Compound & Symmetry & Case & Method & Remark & Result & experimental value \\
\hline
monoclinic MnBr$_2$ (manganese bromide) & C2/m, monoclinic & at 4.5 GPa & r²SCAN & - & magnetic moment 0.00 μB per atom & - \\
MoSeTe & - & atomically thin sheet, +2% biaxial strain in its plane & Stillinger-Weber (force field) & without LO-TO splitting & highest zone-center phonon 379 cm⁻¹ & - \\
cristobalite-type boron arsenate & - & +0.75% biaxial strain in the (110) plane & GGA-PBEsol & without LO-TO splitting & highest zone-center phonon 941 cm⁻¹ & - \\
In2PAs & Pm & - & GFN1-xTB (tight binding) & - & bulk modulus 60 GPa & - \\
orthorhombic NiGe & Pnma & -1% uniaxial strain along [001] & LDA & - & longest distance from Ge to its first shell of neighbours 2.453 Å; mean transverse strain 0.323 % & - \\
cubic NaMgNdHg & F-43m, cubic & - & GGA-PBEsol & not the ground state & volume 26.1 Å³ per atom & - \\
cubic Hg$_3$Zn & Pm-3m, cubic & - & GGA-PBEsol & - & density of states within about 0.2 eV of the Fermi level 0.330 states/eV per atom & - \\
trigonal InVCSn & P3m1, trigonal & at 1.5 GPa & GGA-PBE & - & magnetic moment 0.11 μB per atom & - \\
hexagonal Ti$_4$TeSe$_3$ & P-6m2, hexagonal & - & GGA-PBE & - & elastic constant C33 208.8 GPa; elastic constant C44 114.9 GPa; Poisson's ratio (Hill average) 0.237; longitudinal speed of sound in a polycrystal 5.619 km/s; transverse speed of sound in a polycrystal 3.298 km/s; elastic Debye temperature 410.7 K & - \\
trigonal HgZnSe$_2$ & P3m1, trigonal & at 1 GPa & RPBE & - & calculated band gap 0.00 eV & - \\
orthorhombic GeSi$_2$O$_6$ & C222, orthorhombic & +0.8% uniaxial strain along [001] & PET-OMat-S (machine-learned potential) & - & energy relative to the unstrained cell 0.254 meV/atom; uniaxial stress, positive in tension 0.666 GPa & - \\
orthorhombic Hf$_3$ZrO$_8$ & Amm2, orthorhombic & - & LDA & - & calculated smallest direct gap 4.323 eV & - \\
hexagonal TiMoS$_4$ & P-6m2, hexagonal & - & PBE+D3(BJ) & without LO-TO splitting & highest zone-center phonon 446 cm⁻¹ & - \\
rhombohedral Al$_2$SeS & R3m, rhombohedral & on the lattice of Ga2SeS & r²SCANh & - & calculated band gap 1.91 eV & - \\
BiSb3Se3Te3 & R3m & - & r²SCAN+D3(BJ) & - & volume 30.3 Å³ per atom & - \\
tetragonal K$_2$PtBr$_4$ (potassium tetrabromoplatinate) & P4/mmm, tetragonal & +0.8% biaxial strain in the (001) plane & GGA-PBE & - & strain normal to the (001) plane -0.430 % & - \\
MgCdSnGeO6 & R3 & +2% uniaxial strain along [1-100], other dimensions held & GGA-PBEsol & - & calculated band gap 1.44 eV & - \\
cubic Ba$_4$TeSe$_3$ & Pm-3m, cubic & - & GW (G0W0@PBE) & - & calculated smallest direct gap 2.923 eV & - \\
cubic La$_2$FeZrS$_6$ & Fm-3m, cubic & - & MACE-MPA-0 (machine-learned potential) & - & formation energy -1.33 eV per atom & - \\
trigonal TaNbC & P3m1, trigonal & +1.5% biaxial strain in the (11-20) plane & GGA-PBEsol & - & density of states at the Fermi level 0.259 states/eV per atom; energy relative to the unstrained cell 9.258 meV/atom; mean in-plane stress, positive in tension 7.296 GPa & - \\
tetragonal Ge$_4$Se$_3$Te & P4mm, tetragonal & - & HSE & - & calculated smallest direct gap 0.730 eV & - \\
orthorhombic NbTi$_3$O$_8$ & C222, orthorhombic & - & GGA-PBE & doubtful: it includes the strain energy of another functional's geometry & formation energy -2.91 eV per atom & - \\
hexagonal GeSb4Te7 & P-3m1 & +1% uniaxial strain along [0001] & LDA & - & volume 30.1 Å³ per atom & - \\
tetragonal MgGePb$_2$N$_4$ & I-4, tetragonal & - & LDA & - & density 7.934 g/cm³; mean distance to the nearest neighbour 2.011 Å; lattice constant a 5.131 Å; lattice constant c 9.020 Å; mean distance from the Pb site to its 4 nearest neighbours 2.322 Å & - \\
trigonal Sn$_2$S$_3$Se & P3m1, trigonal & - & r²SCAN+D3(BJ) & - & mean electronic relative permittivity 7.991 & - \\
BaCaTi2O6 & P4/mmm & - & GGA-PBE & - & density 4.935 g/cm³; mean distance to the nearest neighbour 2.122 Å; lattice constant a 3.963 Å; lattice constant c 7.910 Å; mean distance from the Ti site to its 6 nearest neighbours 1.980 Å & - \\
Ru2Co2NiSi10 & R3m & +2% biaxial strain in the (0001) plane & CHGNet 0.3.0 (machine-learned potential) & - & volume 14.1 Å³ per atom & - \\
cubic CuS$_2$ (copper disulfide) & Pa-3, cubic & -3% uniaxial strain along [111] & GGA-PBEsol & - & volume 15.3 Å³ per atom & unstrained CuS2 (Pa-3): volume 16.17 Å³/atom (diffraction) \\
Nb6AsP5 & C2 & - & CHGNet 0.3.0 (machine-learned potential) & - & volume 16.4 Å³ per atom & - \\
CsCl-type iron monoaluminide & - & - & MACE-MPA-0 (machine-learned potential) & - & longitudinal speed of sound in a polycrystal 6.646 km/s; transverse speed of sound in a polycrystal 3.914 km/s; elastic Debye temperature 569.4 K & - \\
monoclinic Nb$_3$MoS$_5$Se$_3$ & Cm, monoclinic & - & GFN1-xTB (tight binding) & doubtful: it relaxed to a cell whose proportions differ from the given one's by over 8%; without LO-TO splitting & highest zone-center phonon 333 cm⁻¹ & - \\
TaTe$_2$ (tantalum ditelluride) & - & atomically thin sheet & WC & - & calculated band gap 0.00 eV & - \\